t-HfO2, -1.5% uniaxial strain along [001] by PBEsol (remark: without LO-TO splitting) => highest phonon wavenumber at q = 0 (without LO–TO splitting) 682 cm⁻¹ [measured: unstrained HfO2 (P21/c): highest zone-centre phonon 773 cm⁻¹ (Raman scattering)]
tetragonal magnesium zirconium tin oxide (Mg2ZrSnO6) (I4/m, #87) by PBEsol (remark: without LO-TO splitting) => highest phonon wavenumber at q = 0 (without LO–TO splitting) 881 cm⁻¹
SnSi4Ge5 (I-4m2), -1.2% biaxial strain in the (001) plane by PET-OMat-S (machine-learned potential) (remark: without LO-TO splitting) => highest phonon wavenumber at q = 0 (without LO–TO splitting) 394 cm⁻¹
Sb2Te3 (R-3m), +0.75% uniaxial strain along [11-20] by LDA (remark: without LO-TO splitting) => highest phonon wavenumber at q = 0 (without LO–TO splitting) 166 cm⁻¹ [measured: unstrained Sb2Te3 (rhombohedral, R-3m): highest zone-centre phonon 165 cm⁻¹ (Raman spectroscopy)]
NiCu5Al2 (R-3m) by EAM (force field) (remark: without LO-TO splitting) => highest phonon wavenumber at q = 0 (without LO–TO splitting) 284 cm⁻¹
gallium telluride (GaTe), 2D sheet, +2% uniaxial strain in its plane, at right angles to a shortest lattice vector by PBEsol+D3(BJ) (remark: without LO-TO splitting) => highest phonon wavenumber at q = 0 (without LO–TO splitting) 300 cm⁻¹
trigonal cadmium zinc selenide (CdZnSe2) (P3m1, #156), +1% biaxial strain in the (0001) plane by WC (remark: without LO-TO splitting) => highest phonon wavenumber at q = 0 (without LO–TO splitting) 211 cm⁻¹
Zn2STe (P-4m2) by PBE (remark: without LO-TO splitting) => highest phonon wavenumber at q = 0 (without LO–TO splitting) 248 cm⁻¹